We ran rev-vdW-DF2 on PtBr₂F₂ (space group Cmmm) and found that its volume is 19 Å³ per atom.

We ran r2SCAN+rVV10 on BeCHF₂ (space group P-3m1) and found that its volume is 10 Å³ per atom.

When Pd₃IrTe₄ (space group P-3m1) is calculated with r²SCAN, the volume is 21 Å³ per atom.

When Cu4Be (space group P4/mmm) is calculated with r²SCAN, the volume is 11 Å³ per atom.

When Y₆Ir₁₇ (space group P-6m2) is calculated with r²SCAN, the volume is 18 Å³ per atom.

When ZnThSe₃ (space group Cmcm) is calculated with r²SCAN, the volume is 24 Å³ per atom.

When SrGd₇Sc₈HO₁₅ (space group Cm) is calculated with r²SCAN, the volume is 18 Å³ per atom.

When PtTl (space group P6/mmm) is calculated with r2SCAN-L, the volume is 23 Å³ per atom.

We ran r²SCAN on FeNiGe (space group F-43m) and found that its volume is 14 Å³ per atom.

When CaAg₇BeAl₇Te₁₆ (space group P2) is calculated with HSEsol, the volume is 30 Å³ per atom.

When lead monoxide (space group P4₂/mcm) is calculated with r2SCAN+rVV10, the volume is 19 Å³ per atom. In experiments on PbO (P4/nmm), the volume is 19.65 Å³/atom (30 K, diffraction).

We ran HSE on scandium carbodiimide (space group R-3c) and found that its volume is 14 Å³ per atom.

We ran r2SCAN+rVV10 on Ba₆Mg₂Sb₂Te₅ (space group R-3m) and found that its volume is 39 Å³ per atom.

We ran r2SCAN+rVV10 on SbO2(OH)·H2O (space group Pc) and found that its volume is 8 Å³ per atom.

When magnesium metavanadate (space group P-31m) is calculated with r²SCAN, the volume is 10 Å³ per atom. When MgV2O6 (C2/m) is measured, the volume is 11.28 Å³/atom (diffraction).

We ran r²SCAN on La₃Ir₂O (space group C2/c) and found that its volume is 24 Å³ per atom.

We ran r²SCAN on Ga₁₉B₅N₂₄ (space group P1) (nonmagnetic calculation) and found that its volume is 10 Å³ per atom.

We ran r2SCAN+rVV10 on Rh2InGa (space group P4/mmm) and found that its volume is 15 Å³ per atom.

When Bi₂HgO₄ (space group C2/m) is calculated with r2SCAN+D4, the volume is 17 Å³ per atom.

We ran r2SCAN+U on PtWO4 (space group P-1) and found that its volume is 13 Å³ per atom.

When V₁₅OsB₁₆ (space group Pm) is calculated with r²SCAN, the volume is 9 Å³ per atom.

We ran r²SCAN on Zr₂Pd₉Hg (space group P4/mmm) and found that its volume is 16 Å³ per atom.

When MgHgO₂ (space group R-3m) is calculated with HSE, the volume is 13 Å³ per atom.

When KNaBa₅Sc₄Sn₄ (space group I4mm) is calculated with r2SCAN+rVV10, the volume is 38 Å³ per atom.

We ran r2SCAN+U on Ni2MoO6 (space group Pbcn) and found that its volume is 11 Å³ per atom.

When BiAlS₃ (space group P2₁/m) is calculated with r2SCAN+rVV10, the volume is 25 Å³ per atom.

When TiNbTe₄ (space group Cmcm) is calculated with r2SCAN+D4, the volume is 28 Å³ per atom.

When CoTe (space group P4/nmm) is calculated with DFT-LDA, the volume is 20 Å³ per atom.

When ZrTi₁₁O₂₄ (space group Cm) is calculated with r²SCAN, the volume is 12 Å³ per atom.

When Na₂LaNbO₅ (space group P4/nmm) is calculated with r²SCAN, the volume is 15 Å³ per atom.

We ran r²SCAN on LiNb5O8 (space group P21/c) and found that its volume is 13 Å³ per atom.

We ran r2SCAN+D4 on Ta4SeS (space group P4mm) and found that its volume is 18 Å³ per atom.